First-principles data

HSE03 run on 2H-InSe (space group P63/mmc, #194), under -4.5% of biaxial strain in the (0001) plane finished: calculated largest energy gap near the Fermi level = 1.796 eV, calculated occupied-unoccupied gap = 1.796 eV [experimental value: unstrained InSe (P63/mmc): band gap 1.28 eV]
PW91 run on TaW (space group Cmmm), (100) surface, 11.2 Å film finished: electronic DOS in a window of about ±0.2 eV centered on the Fermi energy = 1.095 states/eV per atom
PBE+D3(BJ) run on platinum nickel telluride PtNiTe2 (space group R3m, #160), neutral native tellurium interstitial, 28-atom cell finished: electronic DOS in a window of about ±0.4 eV centered on the Fermi energy = 0.498 states/eV per atom
TPSS run on FeSi-type RhGe (remark: doubtful) finished: electronic DOS in a window of about ±0.4 eV centered on the Fermi energy = 0.302 states/eV per atom
DFT (PBEsol) run on galena (PbS) (space group Fm-3m, #225), (001) face, 14.7 Å film finished: γ_surf = 0.27 J/m²
DFT (PBE) run on AlBAs2 (space group R3m, #160), (11-20) face, 9.3 Å film finished: γ_surf = 0.52 J/m²
DFT (PBEsol) run on Ta3VZr4C4N4 (space group P3m1, #156), molybdenum substituting for tantalum, 1 in 6 finished: lattice parameter along the a axis = 6.060 Å, c-axis lattice parameter = 5.720 Å, average of the 6 shortest interatomic distances from the doping site = 2.194 Å, change in cell volume per atom = -0.717 %
DFT (r2SCAN) run on CuPt-ordered In2AsSb (space group R3m), (11-20) surface, 11.1 Å film (remark: doubtful: it includes the strain energy of another functional's geometry) finished: γ_surf = 0.46 J/m²
DFT (r2SCAN) run on Sc5Al2InN8 (space group Cmm2) (remark: doubtful: it includes the strain energy of another functional's geometry) finished: enthalpy of mixing ΔH_mix from the Cmm2 end members Sc5Al3N8 and Sc5In3N8 = 36.16 meV/atom
PBE+D3(BJ) run on ordered SnSe1.25S0.75 (space group Cm, #8) finished: calculated minimum vertical band gap = 0.807 eV
DFT (PBE) run on Ga4AlAs4Sb (space group Cm), (010) surface, 4.1 Å film (remark: doubtful: it includes the strain energy of another functional's geometry) finished: γ_surf = 0.47 J/m²
DFT (PBE) run on titanium platinum nickel silicide Ti2PtNiSi2 (space group Pmc21, #26), (010) face, 14.5 Å film finished: vacuum work function = 4.12 eV